First-principles data

Crystal; Space group; Case; measured; Theory; Remark; Cell volume per atom [Å³ per atom]
monoclinic CaCu2SiSSe3; Cm; -; -; PET-OMat-S (machine-learned potential); -; 22
tetragonal CoCr8; I4/mmm; uniaxially strained by -1.2% along [100]; -; r2SCAN meta-GGA; doubtful; 11
SrMgPd2Hg; I-4m2; -; -; r2SCAN meta-GGA; -; 22
tetragonal Al4Nb2La; I4/mmm; -; -; LDA+U; -; 19
tetragonal C6H8FNSe2; P41; -; -; rVV10; -; 10
cubic Ni2Sc; Fd-3m; uniaxially strained by -1% along [001]; unstrained Ni2Sc (Fd-3m): volume 13.84 Å³/atom (diffraction); PET-OMAD-S (machine-learned potential); -; 13
orthorhombic Cu5Ru; Cmmm; pressurized to 5 GPa; -; HSE06 hybrid DFT; -; 12
tetragonal AuRhTa; I4mm; -; -; r2SCAN meta-GGA; -; 16
trigonal Cd2YbP2; P-3m1; -; -; r2SCAN meta-GGA; -; 22
CeZnIn; P63/mmc; -; -; SevenNet-0 (machine-learned potential); -; 23
trigonal LuYN2; P-3m1; pressurized to 8 GPa; -; MACE-MPA-0 (machine-learned potential); -; 13
trigonal Sn3Ga3Cu4; P3m1; -; -; DFT (PBEsol); -; 18
monoclinic ordered BeGeP0.5Sb0.5As; Pm; ordered P1 structure with 50% unlike-atom pairs; -; MACE-MPA-0 (machine-learned potential); -; 21
tetragonal In3NiSc4; P4/mmm; treated as non-magnetic; -; DFT (PBEsol); -; 20
α-gallium oxide; R-3c; (10-10) in-plane biaxial strain of -2.4%; unstrained Ga2O3 (C2/m): volume 10.44 Å³/atom (273 K, diffraction); DFT (PBEsol); -; 9
monoclinic Ti4WNbSi2C8; Pm; -; -; PET-OMat-S (machine-learned potential); -; 13
Ga2AlN3; P3m1; +1% biaxial strain in the (0001) plane; -; DFT (PBEsol); -; 11
monoclinic BaSb3; P21/c; pressurized to 8 GPa; -; r2SCAN meta-GGA; -; 29
Ga3AlP3As; Pmm2; -; -; DFT (PBEsol); -; 21
tetragonal Pt4W; I4/m; -; -; r2SCAN meta-GGA; -; 15
orthorhombic Rh2SiAs; Pmc21; -; -; HSE12; -; 14
orthorhombic CN6O; Pnma; pressurized to 4 GPa; CN6O (Pnma) at ambient pressure: volume 13.58 Å³/atom (150 K, diffraction); PET-MAD-S 1.6+D3(BJ) (machine-learned potential); -; 11
CoN; F-43m; -2% biaxial strain in the (110) plane; -; r2SCAN meta-GGA; -; 9
trigonal SnAl2SrO6; P-3m1; -; -; vdW-DF3-opt2; -; 12
C7H4F2Se; P21/m; at 0.5 GPa; -; rVV10; -; 13
tetragonal Mo5C3; I4/mcm; pressurized to 4 GPa; -; PET-OMat-S (machine-learned potential); -; 11
tetragonal silicon carbide (SiC); P4122; -; SiC (R3m): volume 10.33 Å³/atom (diffraction); HSE06 hybrid DFT; -; 11
orthorhombic SnPdZr; Pnma; -; SnPdZr (F-43m): volume 21.05 Å³/atom (diffraction); DFT (PBEsol); -; 19
orthorhombic ScTeCl; Pmmn; -; -; HSE06+D3; -; 29
cubic CsPCl6; F-43m; -; -; MS-B86bl; -; 41
tetragonal MnPrSi; P4/nmm; -; -; SevenNet-0 (machine-learned potential); doubtful: it relaxed to a cell whose proportions differ from the given one's by over 8%; 20
orthorhombic PtNiSi4; P21212; -; -; TM; -; 14